Simulation summary

* hexagonal GaN (P6̄m2): GFN1-xTB (tight binding) average volume per atom 11.7 Å³ per atom; vs lab value: GaN (P63mc): volume = 11.52 Å³/atom (diffraction)
* CdI2-type MgI2 (P-3m1), +1.2% biaxial strain in the (0001) plane: CHGNet 0.3.0+D3(BJ) (machine-learned potential) (remark: without LO-TO splitting) highest optical phonon frequency at Γ 108 1/cm
* tetragonal OsFe₂Pt (P4/mmm): SevenNet-l3i5 (machine-learned potential) (remark: doubtful: it relaxed to a cell whose proportions differ from the given one's by over 8%) bulk modulus K 260 GPa
* trigonal Cu₄InGa₃O₈ (P3̄m1), (101̄0) plane strained biaxially by -1%: GGA-PBEsol energy difference ΔE with respect to the unstrained lattice 2.736 meV/atom, ⟨σ_∥⟩ (tension positive) -3.616 GPa
* trigonal YScLa₂O₆ (P3̄m1): GGA-PBE (remark: doubtful) hole conductivity effective mass (directional harmonic mean) 3.524 m₀
* cubic Cd₃GaN (Pm3̄m): PET-OMAD-S (machine-learned potential) formation energy 0.45 eV per atom
* orthorhombic HfTaV₂Si₄ (Pmmm): TPSS electronic density of states near the Fermi level (within about 0.2 eV) 0.602 states/eV per atom
* rock-salt CsCl (Fm3̄m): LAK calculated lowest direct band-gap energy E_dir 5.303 eV; vs lab value: CsCl (Pm-3m): band gap = 8.3 eV
* VFeBr6, sheet, +0.8% biaxial strain in its plane: GGA-PBEsol (remark: not the ground state) WF 5.76 eV
* Mg4ZrSnO8 (P2/m): r²SCAN conduction-band effective mass 0.48 m₀
* cubic Te₃MoO₁₂ (Im3̄m): GGA-PBEsol (remark: doubtful) formation energy -1.08 eV per atom
* hexagonal Zr₃Si₃N₈ (P6̄): PET-OMAD-S (machine-learned potential) min. optical phonon freq. at Γ (imag. as negative) -141.7 1/cm